Calculated properties

With DFT (PBEsol), we obtain for CrFeH (Pmma, No. 51) a volume per atom of 7.6 Å3/atom.
With HSE06 hybrid DFT, we obtain for VWB2 (Amm2, No. 38) a density of states N(E) averaged over approximately EF ± 0.2 eV of 0.322 states/eV per atom and an average Fermi velocity of 6.413 10⁵ m/s.
Calculations on La2N3 (P-3m1) with r2SCAN meta-GGA yield a volume per atom of 17.3 Å3/atom.
With CHGNet 0.3.0 (machine-learned potential), we obtain for B20 manganese silicide (-1% isotropic strain within the (110) plane) a volume per atom of 11.3 Å3/atom. Measurements on unstrained MnSi (P213) find a volume of 11.82 Å³/atom (diffraction).
Calculations on Cs2LiVI6 (P-3m1, No. 164) with PBEsol+SOC yield a density of states N(E) averaged over approximately EF ± 0.2 eV of 0.686 states/eV per atom, a max. atomic spin moment ms of 1.982 μB and a largest absolute orbital contribution to an atom's magnetic moment of 0.110 μB.
With r2SCAN meta-GGA, we obtain for Nb6Fe7 (R-3m, No. 166) (at the lattice parameters of Nb6V7) a magnetization M of 1.24 Bohr magnetons per atom.
Calculations on LaIrGa2 (Cmcm, No. 63) with optB86b-vdW yield a density of states N(E) averaged over approximately EF ± 0.2 eV of 0.651 states/eV per atom.
Calculations on ZnTiO3 (Pnma) with DFT (PBEsol) yield a hole effective mass (harmonic mean over directions) of 0.755 m₀ and a median photon energy of the optical transitions of 4.889 eV.
Calculations on Ge2H12B2N2 (P2_1/c, No. 14) (at p = 4 GPa) with LAK yield a CBM effective mass of 0.56 m₀.
With SevenNet-0 (machine-learned potential), we obtain for WSn2 (Fddd, No. 70) a formation enthalpy of 0.21 eV/atom.
Calculations on In2GaPAs2 (I-4m2, No. 119) with MACE-MPA-0 (machine-learned potential) yield a volume per atom of 26.7 Å3/atom.
With HSE06 hybrid DFT, we obtain for Sr4Au3Sb (I4/mmm, No. 139) (+2% biaxial (001) strain at constant perpendicular cell length) a calculated band gap of 0.00 eV.
Calculations on C18H12AuS12 (P-1, No. 2) with r2SCAN+D3(BJ) yield a volume per atom of 12.7 Å3/atom. Measurements on C18H12AuS12 (P-1) find a volume of 12.71 Å³/atom (9 K, diffraction).
Calculations on HfCo2NiSi5 (P3m1, No. 156) (+1.6% [0001] uniaxial strain) with r2SCAN meta-GGA yield a volume per atom of 13.9 Å3/atom.
Calculations on TiO2 (titanium(IV) oxide) (P6_222, No. 180) (P6222 before optimization) with r2SCAN meta-GGA yield a formation enthalpy of -3.22 eV/atom. As measured, TiO2 (phase not stated) has a formation enthalpy of -944.7 kJ/mol (from enthalpy of combustion of the metal).
With PET-OMat-S (machine-learned potential), we obtain for Sr2CoB2O6 (C2/m) (-1.5% biaxial strain in the (001) plane) a volume per atom of 11.6 Å3/atom.